DFT results

Crystal, Symmetry, Case, Method, Remark, Result, experiment
BAl₂As₂Sb, Pm, -, MACE-MPA-0 (machine-learned potential), -, shear modulus (Hill average) 33.13 GPa; Young's modulus (Hill average) 86.94 GPa; Poisson's ratio (Hill average) 0.312; Vickers hardness (empirical estimate) 5.003 GPa; longitudinal speed of sound in a polycrystal 5.318 km/s; transverse speed of sound in a polycrystal 2.780 km/s, -
TiCu₂Ga, P4/mmm, -, PBEsol+DMFT, -, largest lasting moment of a d shell in the paramagnet 0.401 μB; largest instantaneous moment of a d shell 1.698 μB; mass enhancement of the quasiparticles 1.252, -
Sr₂ZnGe₃, Cm, -, PBEsol, doubtful, resistivity at 300 K 109.5 μΩ cm, -
KZnAs, P6₃/mmc, -, vdW-DF-cx, -, formation energy -0.49 eV/atom, -
Ga2GeS, R-3m, -, HSE06, -, formation energy -0.07 eV/atom, -
Ba₂LaSbO₆, Fm3̄m, cell parameters taken from Ba₂YSbO₆, r²SCAN+D3(BJ), without LO-TO splitting, highest zone-center phonon 856 cm-1, -
Pb₂Sn₂Se₂TeS, Pmm2, -, r2SCAN, -, highest zone-centre vibration of the computed cell 193.8 cm⁻¹, -
tetragonal WO₃, P4/nmm, shear strain of +3% between the [001] and [110] directions, GW (G0W0@PBE), -, calculated band gap 1.58 eV, unstrained WO3 (P21/c): band gap 2.7 eV (indirect)
HgCaC₄N₄S₄, I4̄, -, r2SCAN, -, calculated band gap 2.69 eV, -
YSH, P6̄m2, -, PBEsol, -, volume 14.6 Å³/atom, -
Rb₂KTlI₄, P2/m, -, MACE-MPA-0 (machine-learned potential), without LO-TO splitting, highest zone-center phonon 100 cm-1, -
WCu₂, I4/mmm, -, HSEsol, -, density of states within about 0.2 eV of the Fermi level 0.419 states/eV per atom; mean Fermi velocity 6.522 10⁵ m/s, -
Cu₂MnSnS₄, I4̄, -, HSE06, not the ground state, largest spin moment on one atom 4.330 μB, "Cu2MnSnS4 (I-42m): ordered moment 4.28 μB (single crystal, for Mn, 2 K, single-crystal neutron diffraction)"
Ca₂Zn₂GeSn, P6̄m2, -, PBEsol, without LO-TO splitting, highest zone-center phonon 229 cm-1, -
YCoAl₂, Cmcm, -, LDA, -, volume 16.6 Å³/atom, -
Cd3PbSeTe3, R3m, -, LDA, -, formation energy -0.30 eV/atom, -